First-principles data

compound & space group & functional & result & experimental value \\
\hline
LaPt2B & P6222 & DFT-r2SCAN & volume 17.8 Å³ per atom & volume 17.38 Å³/atom (diffraction) \\
(071)-oriented orthorhombic Be13Cu2Te14 surface & #17 & r²SCAN+rVV10 & surface energy 0.57 J m-2 & - \\
orthorhombic Sc3Y & #63 & r²SCAN, from the Fermi surface & ⟨ωp⟩ 1.40 eV & - \\
(130)-oriented triclinic Lu4Li3KSi4O16 surface & #1 & DFT-r2SCAN & surface energy 1.16 J m-2 & - \\
AgInGaAsS2 & Imm2 & DFT-HSE06 & net spin moment 0.00 Bohr magnetons per atom & - \\
triclinic Ni2NaKO4 & #1 & r²SCAN+U & bulk modulus B0 51 GPa & - \\
triclinic Ga2Hg3Cu2S2Cl6 & #2 & DFT-r2SCAN & electronic contribution to the dielectric constant from r2SCAN 4.84 & - \\
orthorhombic Ga5P3Se3 & #26 & DFT-HSE06 & computed lowest direct bandgap 2.33 eV & - \\